ZrTi₂N₃ [Immm, #71] was studied in r2SCAN, where its bulk modulus equals 275 GPa.
Within r2SCAN, Ba₃CrO₅ [I4/mcm, #140] is found to have a bulk modulus of 78 GPa.
The (101) face of MoZnAl₂ [I4/mmm, #139] was studied in r2SCAN, where its surface energy equals 2.14 J/m2.
fcc Fe₂₃B₆ was studied in r2SCAN, where its formation energy equals -0.12 eV/atom.
The (001) face of Ho₂O₂Te [I4/mmm, #139] was studied in r2SCAN (remark: 4f levels left out), where its ionization potential equals 6.13 eV.
ilmenite ZnSnO₃ was studied in r2SCAN, where its bulk modulus equals 170 GPa.
pyrochlore Y₂Hf₂O₇ was studied in r2SCAN, where its formation energy equals -3.85 eV/atom.
Within r2SCAN, KPO₃ [Pnma, #62] is found to have a calculated band gap of 5.69 eV.
Sr₂NiRh [P2₁/m, #11] was studied in r2SCAN, where its energy given off on taking up N2 equals 3.37 eV per molecule and its mass that the first step takes up as N2 equals 5.2 %.
Within r2SCAN, the (211) surface of LaNiGa [Pnma] (no spin) (remark: perhaps lowered by a distortion) is found to have a surface energy of 1.02 J/m2.
Within r2SCAN, the (101̄0) face of Sc₄SiN₃ [P6₃/mmc, #194] is found to have a work function of 2.76 eV.
SrTeO₄ [I4₁/a, #88] was studied in HSE06, where its calculated band gap equals 4.34 eV.
Within HSE06, ordered Mg₀.₂Zn₀.₈Te [P3m1, #156] is found to have a calculated band gap of 2.27 eV.
The (0001) face of GdZnIn [P6₃/mmc, #194] was studied in r2SCAN, where its surface energy equals 1.07 J/m2.
Within r2SCAN, Y₃CuO [Cmcm, #63] (remark: the magnetic order is undecided) is found to have a largest atomic moment of 0.07 μB, a magnetisation of 0.06 T and a size of the spin polarisation at Fermi level of 30 %.
BaSn [Cmcm, #63] was studied in r2SCAN, where its density equals 5.32 g/cm³, its energy above competing phases equals -60 meV/atom, its cohesive energy equals 3.49 eV/atom and its states at Fermi level equals 0.25 per eV per atom.
Within HSE06, PbBiSe₂Br [Pnma, #62] is found to have a magnetic moment of 0.00 μB/atom.
Experimentally, NpO2 (Fm-3m) has a volume of 13.37 Å³/atom (diffraction). fluorite NpO₂ was studied in r2SCAN, where its volume equals 13.3 Å³/atom.
Within r2SCAN, HfMnSi [Pnma, #62] is found to have a formation energy of -0.72 eV/atom.
Within r2SCAN+rVV10, ordered In₀.₇₅Al₀.₂₅P [P4̄3m, #215] is found to have a shear modulus of 37 GPa and a Young's modulus of 96 GPa.
Within r2SCAN, the (010) face of Cu₂HgSe₂S [Cmc2₁, #36] is found to have a surface energy of 0.35 J/m2.
The (112̄0) face of Mn₅Co₂ [R3̄m, #166] was studied in r2SCAN, where its work function equals 4.42 eV.
Within r2SCAN, HfCoGe [Pnma, #62] is found to have a largest atomic moment of 1.01 μB, a magnetisation of 0.24 T, a size of the spin polarisation at Fermi level of 18 % and a lead of parallel spins over the best other order of 9 meV per magnetic atom.
Within r2SCAN+U, KGe₂V₃O₉ [P6₃/mmc, #194] is found to have a formation energy of -2.28 eV/atom.